We ran DFT-HSE06 on In3Li2SbSi2 (space group #44) and found that its calculated band gap Eg is 0.77 eV. When Al2GeO5 (space group I41/amd) is calculated with DFT-HSE06, the calculated band gap Eg is 5.87 eV. We ran DFT-HSE06 on B1 calcium telluride and found that its calculated band gap Eg is 2.34 eV. In the lab, it shows an optical gap of 4.1 eV. We ran r²SCANh on Mg2ZnP2 (space group P3m1) and found that its calculated band gap Eg is 1.84 eV. When Ba3Hf2O7 (barium hafnium oxide) (space group #139) is calculated with DD-r²SCANH with spin-orbit coupling, the calculated band gap Eg is 6.14 eV. We ran DFT-HSE06 on SrRu2O6 (strontium ruthenium oxide) (space group #162) and found that its calculated band gap Eg is 2.35 eV. As measured, it has a band gap of 0.4 eV (single crystal, 10 K, Ru L3 RIXS). We ran DFT-HSE06 on As4S3Te3 (space group #1) and found that its calculated band gap Eg is 1.07 eV. We ran DFT-HSE06 on magnesium selenite (MgSeO3) (space group #62) and found that its calculated band gap Eg is 5.60 eV. When AgMg2AlTe4 (space group I-4) is calculated with DFT-HSE06, the calculated band gap Eg is 2.47 eV. When Cs3SbF6 (space group R3) is calculated with DFT-HSE06, the calculated band gap Eg is 5.90 eV. We ran DFT-HSE06 on B2BaHfO6 (space group #148) and found that its calculated band gap Eg is 6.60 eV. We ran DFT-HSE06 on CuSeSi (space group #164) and found that its calculated band gap Eg is 0.00 eV.